Compound & Space group & Case & Method & Remark & net magnetization [μ_B/atom] & experiment \\
\hline
Co2Ni9As (cobalt nickel arsenide) & P4/mmm & ε_biax = -2.4% in the (001) plane, all other strains zero & PBEsol & - & 0.63 & - \\
Fe7Pt2Co5 intermetallic & P4/mmm & - & PBEsol+SOC & - & 2.01 & - \\
NbCo6Ti5 intermetallic & Cmmm & - & mBEEF & - & 0.56 & - \\
Eu3ScPt4 intermetallic & P4/mmm & - & LDA (VWN) & - & 2.55 & - \\
Fe5Ge2Si & Fmmm & - & PBEsol & not the ground state & 0.00 & - \\
Na3CrH6 (sodium chromium hydride) & C2/m & -1% equibiaxial strain in (001) & HSE06 & - & 0.30 & - \\
Pd4Co3Sn2 intermetallic & C2/m & - & TASK & - & 0.66 & - \\
tetragonal BiFeO3 & - & under uniaxial strain of -1.2% in the [110] direction & B3PW91 & - & 0.00 & BiFeO3 (perovskite): saturation moment per atom = 0.01 μB (in a saturating field, 5 K, weak ferromagnetism of canted antiferromagnet, epitaxial film, SQUID magnetometry) \\
RhCuF6 (rhodium copper fluoride) & Cm & - & rVV10 & doubtful & 0.15 & - \\
Ni3Fe intermetallic & I4/mmm & - & optB86b-vdW & - & 1.12 & Ni3Fe (Cu3Au type, Pm-3m): saturation moment per atom = 1.2 μB (ordered, approximate) \\
Fe3As2O8 & P-1 & +1% biaxial strain in the (001) plane & HSE06 & - & 0.92 & - \\
Hf2 S4 Se2 V1 & P3m1 & fixed Mo2VS4Se2 cell & r2SCAN+D3(BJ) & - & 0.11 & - \\
VSn4Te10 (vanadium tin telluride) & P-3m1 & under uniaxial strain of -1% in the [11-20] direction & rVV10 & - & 0.12 & - \\
Ti8Fe6IrRh intermetallic & I4/mmm & - & r2SCAN+rVV10 & doubtful & 0.12 & - \\
Fe2AlB2 MAB phase & - & - & PBEsol & - & 0.47 & saturation moment per atom = 0.5 μB (orthorhombic AlFe2B2 type, powder, SQUID magnetometry) \\
Mn2NbB4 (manganese niobium boride) & Immm & - & rev-vdW-DF2 & - & 0.53 & - \\
Co1 F1 O1 & P4_12_12 & - & OFR2 & not the ground state & 0.67 & - \\
cubic LaFeO3 & Pm-3m & - & r²SCAN & - & 0.85 & LaFeO3 (orthorhombic perovskite, Pnma): saturation moment per atom = 0.0088 μB (single crystal, in a saturating field, weak ferromagnetic moment of canted antiferromagnet) \\
V2Ir5Mn intermetallic & Amm2 & - & PBEsol & - & 0.19 & - \\
Zr4Ir2Co intermetallic & R-3m & - & TM & - & 0.17 & - \\
MnFeZrGe2 & I-4m2 & +2% biaxial strain in the (110) plane & PBEsol & - & 0.76 & - \\
CoIn intermetallic & C2/m & - & PBEsol & - & 0.48 & - \\
Ni2In-type MnNiSi & - & pressure: 1.5 GPa & HISS & - & 1.36 & MnNiSi (Pnma) at ambient pressure: saturation moment per atom = 0.773 μB (300 K, at 20 kOe) \\
PtCo4Ni3 intermetallic & Pmm2 & +2% equibiaxial strain in (010) & r²SCAN & - & 1.26 & - \\
Ce3 Ge2 Pt4 Si2 & Immm & pressure: 6 GPa & PBEsol & - & 0.00 & - \\
Co6PtNi2 & P-3m1 & - & PBEsol & - & 1.27 & - \\
FeSn2 intermetallic & I4/mcm & ε_biax = -2.4% in the (001) plane, all other strains zero & r2SCAN+rVV10 & - & 0.59 & - \\
UCu2Ge2 (uranium copper germanide) & P4/nmm & - & HSE12s & - & 0.43 & UCu2Ge2 (I4/mmm): saturation moment per atom = 0.348 μB (single crystal, 2 K, SQUID magnetometry) \\
CuNi intermetallic & Pmma & fixed CuPt cell & r²SCAN & - & 0.30 & - \\
Mn2NiZnC & P4/mmm & spins up-up-down & r²SCAN & - & 0.46 & - \\
CoPt2Ni3 intermetallic & Pmmm & pressure: 4 GPa & r²SCAN & doubtful: two programs disagree under PBEsol & 0.86 & - \\
FeOBr & P2/c & - & HSE06 & - & 0.00 & - \\